With HSE06, we obtain for a (010)-oriented orthorhombic Mg4La2PtAg surface (space group Amm2) (8.8 Å thick) an electronic DOS in a window of about ±0.2 eV centered on the Fermi energy of 0.569 states/eV per atom.

With vdW-DF3-opt2, we obtain for orthorhombic Ta4TiPt3 (space group Cmmm) (remark: doubtful: it includes the strain energy of another functional's geometry) a formation energy from the elements of -0.52 eV per atom.

With HSE06, we obtain for a neutral vacant nitrogen site (next to 4 Hf, 1 Ti and 1 Zr) in monoclinic Hf3Zr3Ti2N8 (space group Cm) (calculated in a cell of 48 atoms) an electronic DOS in a window of about ±0.4 eV centered on the Fermi energy of 0.310 states/eV per atom.

With rVV10, we obtain for an isolated sheet of monoclinic Mo2VSe6 (space group Cm) (1L) a nearest-neighbor distance averaged over all atoms of 2.539 Å, a thickness between the outermost atoms of 3.438 Å, a lattice constant a of 3.351 Å and a b lattice parameter of 17.46 Å.

Calculations on tetragonal Ba3Ca (space group P4/mmm) with r²SCAN+SOC yield a V/N of 59.6 Å³/atom.

Calculations on a (110)-oriented tetragonal FeZn2 surface (space group I4/mmm) (7.3 Å thick) with r2SCAN yield a net magnetization of 0.87 Bohr magnetons per atom.

Calculations on neutral interstitial hydrogen in tetragonal Cs2CuMnCl6 (space group I4/mmm) (calculated in a cell of 30 atoms) with r2SCAN yield a maximum atomic displacement in the host lattice of 0.536 Å.

Calculations on a neutral vacant iron site in cubic MgFeIr2 (space group Fm-3m) (32-atom cell, chemical potentials of the pure elements) with LDA (remark: doubtful: it includes the strain energy of another functional's geometry) yield an E_form of 3.53 eV.

With HSE12s, we obtain for a (11-20)-oriented rhombohedral Fe2PtNi surface (space group R-3m) (6.5 Å thick) a theoretical energy band gap of 0.00 eV.

With r2SCAN, we obtain for orthorhombic YNiIn2 (space group Cmcm) a lattice constant a of 4.318 Å, a b lattice parameter of 10.47 Å and a c-axis length of 7.290 Å. In the lab, it shows a = 4.315, b = 10.42, c = 7.3 Å (diffraction, on the paper's own axes).

Calculations on Ba8Pd4Te3S (space group C2/m) with HSE06 yield a formation energy from the elements of -1.27 eV per atom.

With r2SCAN, we obtain for the (010) surface of Ru2AgCu3 (space group Amm2) (7.5 Å film) a surface energy σ of 1.56 J m-2.

With r2SCAN, we obtain for a neutral phosphorus interstitial in monoclinic Ga4Al2P3As3 (space group Pm) (calculated in a cell of 24 atoms) a maximum atomic displacement in the host lattice of 1.105 Å.

With HSE06, we obtain for rhombohedral In5P4As (space group R-3m) (remark: doubtful) an electronic DOS in a window of about ±0.2 eV centered on the Fermi energy of 0.344 states/eV per atom.

Calculations on a (11-20)-oriented trigonal Cr2Mn surface (space group P-3m1) (9.8 Å thick) with vdW-DF3-opt1 yield a work function of 5.12 eV.

With r2SCAN, we obtain for monoclinic AgCuAlGaSe4 (space group Pm) a bulk modulus K of 64 GPa.

With SevenNet-l3i5 (machine-learned potential), we obtain for a neutral vacant phosphorus site (site 3 of 3) in rhombohedral In4P3Sb (space group R3m) (32-atom cell, chemical potentials of the pure elements) an E_form of 1.25 eV.

With PBEsol, we obtain for silver at the cobalt position in cubic Ba2UCoO6 (space group Fm-3m) (site fraction 1/4) a total spin moment per cell of 10 Bohr magnetons and a largest local magnetic moment (spin contribution) of 2.539 Bohr magnetons.

Calculations on the (10-10) surface of Co7Ni2 (space group P-31m) (11.0 Å film) with r2SCAN yield a surface energy σ of 2.60 J m-2.

Calculations on zinc at the germanium position (site 1 of 2) in hexagonal Ni2Ge (dinickel germanide) (space group P-62m) (site fraction 1/9) with LDA (remark: doubtful: it includes the strain energy of another functional's geometry) yield a ΔE_sub of 0.60 eV.

With PBEsol, we obtain for orthorhombic Rh3Co2Ru2Ti (space group Pmm2) a formation energy from the elements of -0.10 eV per atom.

Calculations on tetragonal Ta4Pt (space group I4/m) with r²SCAN+rVV10 yield an electronic DOS in a window of about ±0.4 eV centered on the Fermi energy of 0.700 states/eV per atom.

Calculations on the (111) surface of NpH2 (space group Fm-3m) (8.9 Å film) with rVV10 (remark: not the ground state) yield a work function of 3.43 eV.

With CHGNet 0.3.0 (machine-learned potential), we obtain for a (110)-oriented monoclinic CrTi2Te4 surface (space group C2/m) (10.8 Å thick) a surface energy σ of 0.27 J m-2.